Calculated properties

VW₄N₅ (P6̄m2), (0001) biaxial strain, ε = -2.25% by GGA-PBE → lattice constant a 2.792 Å, c 14.45 Å, mass per unit volume 14.58 g/cm3, mean nearest-neighbour distance 2.148 Å, shortest N nearest-neighbour distance 2.092 Å, longest N bond length in the first coordination shell 2.225 Å
In2AsP (P-4m2) by r2SCAN meta-GGA → theoretical direct band gap 0.524 eV
rock-salt HfC (Fm-3m), +1.12% shear strain between [001] and [110] by vdW-DF2 → lowest optical-branch frequency at the BZ center (negative for an imaginary mode) 379.0 1/cm
Ga₃N₂As (P3m1), (0001) biaxial strain, ε = +1% by MS2 → average DOS within approximately ±0.2 eV of the Fermi level 0.094 states/eV per atom
W₂MoSi₆ (C222), (001) biaxial strain, ε = +1% by CHGNet 0.3.0 (machine-learned potential) → energy difference ΔE with respect to the unstrained lattice 1.114 meV per atom, mean biaxial stress (tension positive) 1.245 GPa
GeZn₂O₃ (Cm), at the lattice parameters of CdZn₂O₃ by RPBE → conduction-band effective mass 0.68 mₑ
CrAlO₂Cl₂ (Pmm2), under uniaxial strain of -1.5% in the [010] direction by LDA+U → conduction-band effective mass 1.25 mₑ
Cd₃Be₃S₅Se (P3m1), uniaxial strain ∥ [0001]: +2%, transverse dimensions constant by GLLB-SC → conduction-band effective mass 0.28 mₑ
Ba₂TiSnO₆ (P4/mmm), under uniaxial strain of +3% in the [110] direction by GGA-PBEsol (remark: doubtful) → conduction-band effective mass 0.67 mₑ
Fe₄Co₃Ni (Cmmm), uniaxial strain ∥ [010]: +1.5%, transverse dimensions constant by GGA-PBE → mean nearest-neighbour distance 2.470 Å, shortest Ni nearest-neighbour distance 2.488 Å, longest Ni bond length in the first coordination shell 2.880 Å
Sr₂TiMoO₆ (I4/m), (110) biaxial strain, ε = +1% by HSE06 hybrid DFT → theoretical Eg 0.00 eV
Pb2MnSn2O8 (P21/m) by PBE+U → V/N 15.6 Å^3/atom
Ga₅AlN₄P₂ (Cm), (001) biaxial strain, ε = -1% by MS2 → V/N 13.5 Å^3/atom
PtPd₃Ge₂Si₂ (Pm) by r2SCAN meta-GGA → V/N 15.6 Å^3/atom
PtNiGe₃ (P3m1) by GGA-PBEsol → mass per unit volume 9.741 g/cm3, mean nearest-neighbour distance 2.472 Å, lattice constant a 3.989 Å, c 5.834 Å, d_avg (Ge site to first-shell neighbours) 2.779 Å
InGa₂Al₃P₆ (Pm) by MACE-MPA-0 (machine-learned potential) (remark: without LO-TO splitting) → highest phonon wavenumber at q = 0 (without LO–TO splitting) 426 1/cm
Sc4GaAl3N8 (Pm), +2% uniaxial strain along [100], other dimensions held by GGA-PBEsol → theoretical direct band gap 0.598 eV
BaFCl (F4̄3m), pressurized to 4 GPa by SevenNet-0+D3(BJ) (machine-learned potential) → V/N 24.4 Å^3/atom; vs lab value: BaFCl (P4/nmm) at ambient pressure: volume 23.56 Å³/atom (diffraction)
TlGaSTe (Pm) by GGA-PBE → mass per unit volume 5.593 g/cm3, mean nearest-neighbour distance 2.570 Å, lattice constant a 6.112 Å, lattice parameter b 4.140 Å, c 10.18 Å, β (conventional cell) 91.36 degrees
CaTaSbO₆ (F4̄3m) by GGA-PBE → conduction-band effective mass 0.36 mₑ
rock-salt SrTe (Fm-3m), -1.6% biaxial strain in the (001) plane by GGA-PBEsol → mass per unit volume 5.097 g/cm3, mean nearest-neighbour distance 3.251 Å, shortest Te nearest-neighbour distance 3.251 Å, longest Te bond length in the first coordination shell 3.317 Å, out-of-plane strain ε⊥ for the (001) orientation 0.400 %; vs lab value: unstrained SrTe (rock-salt, Fm-3m): density 4.83 g/cm³
CdSe, sheet by HSE03 (remark: doubtful) → theoretical direct band gap 2.371 eV
NaMg₄LaP₄ (P2/m) by PET-OMat-S+D3(BJ) (machine-learned potential) → lowest optical-branch frequency at the BZ center (negative for an imaginary mode) 106.5 1/cm
W3MoS4Se4 (Cm), +4.5% shear strain between [001] and [010] by PBE+D3(BJ) → energy difference ΔE with respect to the unstrained lattice 10.29 meV per atom, τ_shear 3.927 GPa